Experiment gives unstrained InP (cubic (-43m), F-43m) a band gap of 1.35 eV. According to GLLB-SC, zinc-blende InP (F-43m) (-0.5% biaxial strain in the (001) plane) has a computed direct band gap of 1.464 eV. At the GGA-PBE level, NbW3 (Pm-3m) (remark: doubtful: the cell is unstable against strain in DFT) shows an elastic stiffness constant C11 of -50.05 GPa, an elastic stiffness constant C12 of 401.9 GPa and an elastic stiffness constant C44 of -188.8 GPa. At the GW (G0W0@PBE) level, B2AsSb (P-4m2) (under an applied pressure of 12 GPa) shows a computed direct band gap of 1.282 eV. At the GGA-PBEsol level, KYS2 (R-3m) ((0001)-plane biaxial strain: +1.5%) shows a Voigt–Reuss–Hill shear modulus of 29.19 GPa, a VRH Young's modulus of 71.59 GPa, an elastic stiffness constant C11 of 91.51 GPa, an elastic stiffness constant C12 of 22.82 GPa and an elastic stiffness constant C13 of 23.85 GPa. At the DFT-LDA level, Sc3PtAu2 (P-3m1) shows a bulk modulus B of 140 GPa. According to GGA-PBEsol, KO (P63/mmc) (remark: doubtful) has a unit-cell parameter c of 8.852 angstrom. Experimentally, unstrained AlP (F-43m) has a zone-centre TO phonon of 54.6 meV, or 440 cm⁻¹ (300 K). According to PET-OMAD-S (machine-learned potential), zinc-blende AlP (F-43m) (-1.6% biaxial strain in the (110) plane) (remark: without LO-TO splitting) has a highest optical phonon frequency at Γ of 446 cm^-1. At the GGA-PBEsol level, Ge5Si (P3m1) ((11-20)-plane biaxial strain: +0.75%) shows a length of lattice vector a of 4.010 angstrom, a unit-cell parameter c of 9.834 angstrom, a density of 4.771 g/cm^3, a mean NN distance of 2.439 angstrom, a minimum first-shell distance around Ge of 2.418 angstrom and a d_max from Ge to its first coordination shell of 2.479 angstrom. In the lab, Li3Sb (Fm-3m) shows a volume of 17.64 Å³/atom (diffraction). According to GGA-PBE, cubic lithium antimonide has a volume of 18 Å³ per atom. According to r²SCAN, W7Ta (P-4m2) has an elastic stiffness constant C33 of 584.5 GPa, an elastic stiffness constant C44 of 90.79 GPa, a ν_H of 0.310, a longitudinal sound speed in the polycrystalline material of 5.057 km/s, an aggregate shear-wave velocity V_S of 2.655 km/s and a Θ_D (elastic) of 348.3 K. In the lab, unstrained GeTe (R3m) shows a Debye temperature of 166 K (calorimetric, from liquid-helium-range heat capacity). According to GGA-PBEsol, rhombohedral germanium monotelluride ((0001)-plane biaxial strain: -2%) has a Θ_D (elastic) of 263.3 K. As measured, ZnS (F-43m) at ambient pressure has a volume of 20.51 Å³/atom (diffraction). According to DFT-LDA, zinc-blende ZnS (F-43m) (at 5 GPa) has a volume of 18 Å³ per atom. When HfN (Fm-3m) is measured, the volume is 11.53 Å³/atom (diffraction). At the optB88-vdW level, rock-salt HfN (Fm-3m) shows a volume of 12 Å³ per atom. Experimentally, TiAl (γ, P4/mmm) has a shear modulus of 75.7 GPa (298 K) and a Young's modulus of 175 GPa. According to PET-OMAD-S (machine-learned potential), γ-TiAl (P4/mmm) has a Voigt–Reuss–Hill shear modulus of 62.61 GPa, a VRH Young's modulus of 157.1 GPa, an elastic stiffness constant C11 of 171.3 GPa, an elastic stiffness constant C12 of 59.09 GPa, an elastic stiffness constant C13 of 83.79 GPa and an elastic stiffness constant C33 of 167.8 GPa. According to GGA-PBEsol, Li2CN2 (I4/mmm) (at 9 GPa) has an elastic stiffness constant C44 of -9.55 GPa. At the PW91 level, B2 RuAl (Pm-3m) (-1.6% uniaxial strain along [110]) shows an electronic density of states near the Fermi level (within about 0.2 eV) of 0.765 states/eV per atom and a mean Fermi speed of 5.698 10⁵ m/s. At the GGA-PBEsol level, NbAlC2 (P3m1) (remark: doubtful: the cell's symmetry or starting geometry may have kept it from a lower structure) shows a density of 4.904 g/cm^3, a mean NN distance of 2.064 angstrom, a length of lattice vector a of 3.574 angstrom, a unit-cell parameter c of 4.404 angstrom and an Al-site bond length averaged over the 4 nearest neighbours of 2.096 angstrom. According to r²SCAN, hcp rhenium (P63/mmc) (under an applied pressure of 2.5 GPa) has an electronic density of states near the Fermi level (within about 0.2 eV) of 0.738 states/eV per atom, a ħω_p (directional average) of 7.719 eV, an ω_p (basal plane) of 7.055 eV, an intraband plasma frequency ω_p (E ∥ c) of 8.900 eV, an orientation-averaged ρλ product of 6.044 10⁻¹⁶ Ω m² and an in-plane ρ_0 × λ (⊥ c) of 7.229 10⁻¹⁶ Ω m². At the GGA-PBEsol level, C15 HfZn2 shows an electrical resistivity at 300 K of 69 μΩ·cm. Experimentally, IrO2 (rutile, P42/mnm) at ambient pressure has a highest zone-centre phonon of 752 cm⁻¹ (A1g, highest of Raman-active modes only, Raman scattering). According to GGA-PBEsol, IrO2 (P42/mnm) (at 3 GPa) (remark: without LO-TO splitting) has a highest optical phonon frequency at Γ of 773 cm^-1. At the r²SCAN level, beta-lithium aluminide (Fd-3m) shows an electronic density of states near the Fermi level (within about 0.2 eV) of 0.134 states/eV per atom. According to GW (G0W0@PBE), KH (Fm-3m) has a computed direct band gap of 6.111 eV. At the GGA-PBEsol level, RbBiS2 (R-3m) (remark: without LO-TO splitting) shows a highest optical phonon frequency at Γ of 250 cm^-1. When CaB6 (Pm-3m) is measured, the Young's modulus is 452 GPa (CaB6 type). According to PET-OMAD-S (machine-learned potential), calcium hexaboride (CaB6) (Pm-3m) has a Voigt–Reuss–Hill shear modulus of 73.48 GPa, a VRH Young's modulus of 188.0 GPa, an elastic stiffness constant C11 of 404.0 GPa, an elastic stiffness constant C12 of 10.96 GPa, an elastic stiffness constant C44 of 32.54 GPa and a ν_H of 0.279. According to r²SCAN, CaZn2As2 (P-3m1) (under an applied pressure of 6 GPa) has an electron effective mass of 0.30 m_e. At the SevenNet-0 (machine-learned potential) level, W2MoC3 (P-6m2) shows a minimum optical phonon frequency ω_min at the Γ point (imaginary modes negative) of 82.98 cm^-1. At the MACE-MPA-0 (machine-learned potential) level, B32 NaIn ((001)-plane biaxial strain: -1.2%) (remark: without LO-TO splitting) shows a highest optical phonon frequency at Γ of 163 cm^-1. According to GW (G0W0@PBE), AlBN2 (P3m1) (+2.4% biaxial strain in the (10-10) plane) has a computed energy gap of 5.1 eV. At the PET-OMat-S (machine-learned potential) level, Al3NP2 (P3m1) ((11-20)-plane biaxial strain: +1.6%) shows an E_strain of 5.142 meV atom⁻¹ and an average in-plane stress (σ_xx + σ_yy)/2 (tensile > 0) of 2.900 GPa. According to GGA-PBEsol, GaInN2 (P3m1) has an elastic stiffness constant C33 of 309.4 GPa, an elastic stiffness constant C44 of 59.87 GPa, a ν_H of 0.301, an estimated Vickers hardness (empirical correlation) of 10.77 GPa, a longitudinal sound speed in the polycrystalline material of 6.160 km/s and an aggregate shear-wave velocity V_S of 3.285 km/s. According to GGA-PBEsol, AgAl3 (I4/mmm) has an electronic density of states near the Fermi level (within about 0.2 eV) of 0.329 states/eV per atom, a mean Fermi speed of 13.30 10⁵ m/s, a ħω_p (directional average) of 10.15 eV, an ω_p (basal plane) of 10.31 eV, an intraband plasma frequency ω_p (E ∥ c) of 9.800 eV and an orientation-averaged ρλ product of 6.713 10⁻¹⁶ Ω m². At the PET-OMat-S (machine-learned potential) level, 3R-calcium disilicide (uniaxial strain ε = -1.2% along [1-100]) shows an E_strain of 1.049 meV atom⁻¹ and a uniaxial tensile stress (negative in compression) of -1.311 GPa.